First-principles data

According to HSE06, IrSbP (space group P2<sub>1</sub>/c) (+1.6% biaxial strain in the (001) plane) has a calculated direct band gap of 1.480 eV, a strain energy E<sub>s</sub> of 11.28 meV per atom and a mean in-plane stress σ<sub>∥</sub> (positive = tensile) of 6.080 GPa.

According to HSE06, pyrochlore In<sub>2</sub>Ge<sub>2</sub>O<sub>7</sub> (+2.4% uniaxial strain along [110], other dimensions held) has a calculated direct band gap of 2.910 eV, a strain energy E<sub>s</sub> of 5.702 meV per atom and a σ (uniaxial, tension positive) of 7.510 GPa. In the lab, unstrained In2Ge2O7 (C2/m) shows a band gap of 4.43 eV.

According to r2SCAN, Ba<sub>2</sub>PbS<sub>3</sub> (space group P-3m1) (on the lattice of Ba2CaS3) has a calculated direct band gap of 2.494 eV.

At the DD-PBE0 level, C<sub>5</sub>FeO<sub>5</sub> (space group C2/c) (at 1 GPa) shows a calculated direct band gap of 6.649 eV.

At the HSE06 level, Sr6N2BiAs (space group Fm-3m) shows a calculated direct band gap of 1.094 eV.

At the HSE06 level, LaTaO4 (space group Cmc21) (+2.25% shear strain between [001] and [100]) shows a calculated direct band gap of 5.090 eV, a strain energy E<sub>s</sub> of 2.271 meV per atom and a shear stress component of 2.361 GPa.

According to HSE06, ZnGeO<sub>3</sub> ilmenite has a calculated direct band gap of 4.551 eV and a median optical transition energy E<sub>med</sub> of 12.17 eV.

At the HSE06+D3 level, C4O2Se4 (space group P21/c) (+0.75% biaxial strain in the (010) plane) shows a calculated direct band gap of 3.550 eV, a hole conductivity effective mass (directional harmonic mean) of 3.773 m₀, a strain energy E<sub>s</sub> of 0.097 meV per atom and a mean in-plane stress σ<sub>∥</sub> (positive = tensile) of 0.207 GPa.

At the r2SCAN level, stannite Cu2HgSiTe4 (space group I-42m) (at 1 GPa) shows a calculated direct band gap of 0.364 eV.

At the HISS level, C6N6O3 (space group P21) (at 4 GPa) shows a calculated direct band gap of 4.233 eV.

According to DD-RSH-CAM, alpha-cristobalite GeO<sub>2</sub> (-2% uniaxial strain along [100]) has a calculated direct band gap of 8.248 eV. In experiments on unstrained GeO2 (rutile, P42/mnm), the band gap is 4.6 eV (single crystal, spectroscopic ellipsometry).

At the r²SCAN+D3(BJ) level, AuCl3 (space group P21/c) (+0.5% biaxial strain in the (001) plane) shows a calculated direct band gap of 1.491 eV.

At the HSE12 level, RbMoO<sub>3</sub>Cl (space group P2<sub>1</sub>/m) (on the lattice of RbUO3Cl) shows a calculated direct band gap of 2.776 eV.

According to AM05, Sc<sub>6</sub>WO<sub>12</sub> (space group R-3) (+2% uniaxial strain along [1-100], other dimensions held) has a calculated direct band gap of 3.293 eV.

At the r²SCAN50 level, CrF<sub>6</sub> (space group R-3) shows a calculated direct band gap of 6.198 eV.

According to revM06, C<sub>6</sub>H<sub>9</sub>FO<sub>4</sub> (space group P2<sub>1</sub>2<sub>1</sub>2<sub>1</sub>) (at 4 GPa) has a calculated direct band gap of 7.975 eV.

At the HSE06+D3 level, C<sub>4</sub>H<sub>12</sub>Br<sub>6</sub>O<sub>4</sub>Ta<sub>2</sub> (space group P-1) (-4.5% biaxial strain in the (001) plane) shows a calculated direct band gap of 3.618 eV, a strain energy E<sub>s</sub> of 6.057 meV per atom and a mean in-plane stress σ<sub>∥</sub> (positive = tensile) of -1.431 GPa.

According to HSE06, ZnHfO<sub>3</sub> (space group R3c) has a calculated direct band gap of 5.435 eV.

At the HSEsol level, AgInSeS (space group R3m) shows a calculated direct band gap of 0.572 eV.

At the r²SCAN0+SOC level, Cd<sub>4</sub>MgHgSe<sub>4</sub>Te<sub>2</sub> (space group Pmm2) (at 6 GPa) shows a calculated direct band gap of 2.109 eV.

At the GW (G₀W₀@HSE06) level, C<sub>2</sub>F<sub>6</sub>S (space group P2<sub>1</sub>/m) shows a calculated direct band gap of 9.324 eV.

At the LDA level, Cd<sub>4</sub>Hf<sub>3</sub>SnO<sub>12</sub> (space group P-1) (+3% uniaxial strain along [001], other dimensions held) shows a calculated direct band gap of 1.891 eV.

At the HSE06 level, PdSiSe<sub>3</sub> (space group C2/m) (+2% uniaxial strain along [100], other dimensions held) shows a calculated direct band gap of 2.173 eV.

According to SG4, Ag<sub>3</sub>AlGa<sub>2</sub>S<sub>6</sub> (space group P31c) (+2.4% uniaxial strain along [11-20]) has a calculated direct band gap of 1.202 eV.